Simulation summary

tetragonal strontium titanium oxide (I4/mcm, No. 140), sheared by +1.5% between the [110] and [001] axes by DFT-PBEsol -> electron effective mass m* 0.59 m₀ [measured: unstrained SrTiO3 (I4/mcm): electron mass = 1.5 m_e (single crystal, quantum oscillations)]
BaO6PbSn2 (I4mm, No. 107) by PBE+U -> electron effective mass m* 0.20 m₀
SnSi5C6 (P3m1), -1.5% uniaxial strain along [11-20] by DFT (LDA) -> electron effective mass m* 0.45 m₀
HfZr2SiO8 (I-4), at 20 GPa by GLLB-SC -> electron effective mass m* 1.46 m₀
HfSSe (C2/m), +2.25% shear strain between [010] and [001] by PBE+D3(BJ) -> electron effective mass m* 0.41 m₀
CdZnO2 (P3m1) by DFT-r2SCAN -> electron effective mass m* 0.10 m₀
InO7ScSi2 (C2, No. 5), +2% biaxial (010) strain at constant perpendicular cell length by DFT-PBE -> electron effective mass m* 0.52 m₀
SnSi4C5 (R3m), +0.8% uniaxial strain along [0001] by GFN1-xTB (tight binding) -> electron effective mass m* 0.63 m₀